Simulation summary

| compound | symmetry | system | experiment | functional | remark | result |
|---|---|---|---|---|---|---|
| stannite copper cadmium tin selenide | I-42m | P_Cu, x_P = 25% | undoped Cu2CdSnSe4 (tetragonal, I-42m): band gap = 0.89 eV | r²SCAN | - | calculated largest energy gap near the Fermi level 0.318 eV; calculated E_gap (HOMO-LUMO) 0.318 eV |
| 2H-copper aluminum oxide | - | - | - | HSE06 | - | calculated largest energy gap near the Fermi level 3.500 eV; calculated E_gap (HOMO-LUMO) 3.500 eV |
| CsRbAs3 | Fmmm | Sr_Cs, 1 out of 6 | - | MS0 | - | calculated largest energy gap near the Fermi level 0.400 eV; calculated E_gap (HOMO-LUMO) 0.000 eV |
| beta-mercury sulfide | - | Pt_Hg, 1 out of 16 | HgS (F-43m): optical gap = 0.54 eV (film, absorption edge from transmission and reflection) | HSE06 | doubtful: a hybrid seldom loses a moment, so this one has probably kept a false state from its start | calculated largest energy gap near the Fermi level 0.453 eV; calculated E_gap (HOMO-LUMO) 0.000 eV; net μ_spin per cell 0.000 μB; largest atomic spin magnetic moment 0.000 μB |
| CrPSe4 | P-1 | - | - | HISS | - | calculated largest energy gap near the Fermi level 1.662 eV; calculated E_gap (HOMO-LUMO) 1.662 eV; largest atomic spin magnetic moment 3.227 μB |
| NbVO5 | Pnma | Mn_V, 1 out of 4 | - | PBEsol+U | - | calculated largest energy gap near the Fermi level 1.493 eV; calculated E_gap (HOMO-LUMO) 1.493 eV |
| orthorhombic silicon disulfide | - | Ge_Si, 1 out of 16 | - | HSE06 | - | calculated largest energy gap near the Fermi level 3.670 eV; calculated E_gap (HOMO-LUMO) 3.670 eV |
| silver thiophosphate (Ag3PS4) | Pmn2_1 | Ta_Ag (site 1 of 2), 1 out of 12 | undoped Ag3PS4 (Pmn21): band gap = 2.43 eV (powder, diffuse reflectance) | DD-PBE0 | - | calculated largest energy gap near the Fermi level 1.436 eV; calculated E_gap (HOMO-LUMO) 1.436 eV |
| thortveitite-type scandium pyrogermanate | - | Hf_Sc, 1 out of 6 | - | TASK | - | calculated largest energy gap near the Fermi level 6.023 eV; calculated E_gap (HOMO-LUMO) 0.000 eV |
| RaPdO2 | Cmcm | Sr_Ra, x_Sr = 12.5% | - | LDA | - | calculated largest energy gap near the Fermi level 0.732 eV; calculated E_gap (HOMO-LUMO) 0.732 eV |
| HfSnSi2O8 | Cmmm | - | - | TPSS | - | calculated largest energy gap near the Fermi level 3.098 eV; calculated E_gap (HOMO-LUMO) 3.098 eV |
| strontium dithionate (SrS2O6) | - | Cl_S in a sheet, x_Cl = 25% | - | HSE06 | - | calculated largest energy gap near the Fermi level 2.706 eV; calculated E_gap (HOMO-LUMO) 2.706 eV; net μ_spin per cell 1 μB; largest atomic spin magnetic moment 0.168 μB |